Calculated properties

Task: estimate the DFT (r2SCAN) result for trigonal ordered Sr0.5Ca0.5AuBi in P3m1 (1/1 SL).
Answer: volume per atom 28.1 Å^3/atom

Task: estimate the DFT (PBEsol) result for rhombohedral VSiO2 in R-3m.
Answer: volume per atom 9.5 Å^3/atom

Task: estimate the DFT (r2SCAN) result for La2PdPtGa2N2 in P-4m2 (1 + 1 superlattice).
Answer: volume per atom 17.6 Å^3/atom

Q: What does MACE-MPA-0 (machine-learned potential) give for rhombohedral intermetallic Co4Ag in R-3m?
A: The volume per atom is 12.5 Å^3/atom.

Task: estimate the DFT (PBEsol) result for monoclinic HfZrTiRuN4 in Pm (2/2 SL).
Answer: volume per atom 10.5 Å^3/atom

Task: estimate the PET-OMat-S (machine-learned potential) result for monoclinic ordered ScFeSi0.75Ge0.25 in Pm.
Answer: volume per atom 14.9 Å^3/atom

Q: What does DFT (PBEsol) give for TaCr2 in Fd-3m?
A: The volume per atom is 13.5 Å^3/atom.
Experiment gives TaCr2 (P63/mmc) a volume of 14.11 Å³/atom (diffraction).

Task: estimate the PET-OMat-S (machine-learned potential) result for monoclinic cesium nickel rhodium sulfide (Cs2NiRhS4) in P2/m (3/3 SL).
Answer: volume per atom 22.5 Å^3/atom

Task: estimate the DFT (PBEsol) result for BaSrAg4Pd2 in Amm2 (1 + 1 superlattice).
Answer: volume per atom 22.3 Å^3/atom

Q: What does hybrid DFT (HSE06) give for orthorhombic cerium iridium platinum silicide (Ce2IrPtSi2) in Imm2 (1/1 SL)?
A: The volume per atom is 20.0 Å^3/atom.

Q: What does DFT (r2SCAN) give for monoclinic ordered TiPdSi0.5Ge0.5 in P21/m (2/2 SL)?
A: The volume per atom is 15.1 Å^3/atom.

Q: What does DFT (PBEsol) give for tetragonal intermetallic Ru2Al3 in I4/mmm?
A: The volume per atom is 13.5 Å^3/atom.